Calculated properties

compound  space group  method  cell volume per atom [Å3/atom]  observed
Hf2InC MAX phase  P63/mmc  DFT (PBEsol)  17  -
ordered Mg0.5Cd0.5S  No. 141  PET-OMAD-S (machine-learned potential)  19  -
1T-NbSe2  P-3m1  BEEF-vdW  23  NbSe2 (P-6m2): volume = 21.56 Å³/atom (diffraction)
TiVWSi6  Fmm2  DFT (PBEsol)  13  -
TiCuAl  No. 129  MACE-MPA-0 (machine-learned potential)  15  -
ordered In0.2Ga0.8P0.2As0.8  No. 160  r2SCAN+D4  23  -
Cs2NaAlCl6  No. 225  DFT (r2SCAN)  27  -
InGaAlSb3  No. 9  DFT (r2SCAN)  31  -
NiCo3Si4  No. 146  DFT (r2SCAN)  11  -
calcium scandate (CaSc2O4)  No. 227  DFT (r2SCAN)  13  CaSc2O4 (Pnma): volume = 12.20 Å³/atom (diffraction)
Ta5Fe  No. 65  MACE-MPA-0 (machine-learned potential)  17  -
Ag3SO4F  No. 215  TM  14  -